According to DFT-PBEsol, the (001) surface of GaNbSi2 (space group P21) (5.0 Å film) has a ⟨dNN⟩ of 2.545 Å, a distance between the top and bottom atomic planes of the slab of 3.518 Å and a shortest interatomic contact of 2.534 Å.
According to DFT-PBEsol, a neutral Ga vacancy (site 1 of 2) in GaInN2 (space group #156) (32-atom cell, from the pure elements) has an E_form of 6.73 eV.
At the DFT (r2SCAN) level, Al6NiRh3RuIr (space group #69) shows a calculated energy band gap of 0.00 eV.
According to PBEsol+D3, an atomically thin sheet of SnO (space group #31) (2 layers) has an IP of 5.12 eV. As measured, SnO (P4/nmm) has an ionisation energy of 4.65 eV (film, p-type, measured in air, photoelectron spectroscopy in air).
According to RPBE, Mg2Cs2Br3I3 (space group #187) has a V/N of 44.8 Å^3/atom.
According to PET-OMat-S+D3(BJ) (machine-learned potential), InAlSr6N6 (space group #174) has an arithmetic mean of the Voigt and Reuss shear moduli of 37.89 GPa, a Young's modulus (Voigt–Reuss–Hill average) of 94.76 GPa, a highest zone-center phonon frequency of the computed cell of 657.4 cm-1 and an E_mix (ref. Sr3AlN3 and Sr3InN3, both P63/m) of 5.799 meV/atom.
At the BLYP level, Si5C4Ge (space group #1) shows a N(E) within ~0.4 eV of EF of 0.101 states/eV per atom.
According to DFT-PBEsol, the (11-20) surface of Cd2SeTe (space group P3m1) (4.4 Å film) has a calculated energy band gap of 2.20 eV.
According to PET-OMat-S (machine-learned potential), Co2NiSiGe (space group #187) has a wavenumber of the lowest-lying optical phonon at the Brillouin zone centre (negative if imaginary) of 92.70 cm-1.
At the PET-OMat-S (machine-learned potential) level, Cu5PtCo (space group #8) shows a K0 of 160 GPa.
According to DFT-PBEsol, the (11-20) surface of Ga2AuBi3 (space group P6/mmm) (10.9 Å film) has a ⟨dNN⟩ of 2.894 Å, a distance between the top and bottom atomic planes of the slab of 8.495 Å and a shortest interatomic contact of 2.795 Å.
According to DFT-PBE, Ta2Se (space group #129) has a unit-cell parameter a of 3.390 Å, a cell length c of 10.61 Å, a volumetric mass density of 12.01 g/cm^3, a ⟨dNN⟩ of 2.749 Å and a shortest interatomic contact of 2.702 Å. In experiments on it, a = 3.375, c = 9.832 Å.